Simulation summary

With DFT-PBE, we obtain for a (100)-oriented surface of α-cristobalite-like carbon dioxide (6.1 Å film) an E_surf of -0.75 J m⁻².
Calculations on trigonal NiCoFe [#156] with EAM (force field) yield an incompressibility of 156 GPa. Measurements on NiCoFe (alloy, Fm-3m) find a bulk modulus of 177 GPa (from single-crystal sound velocities).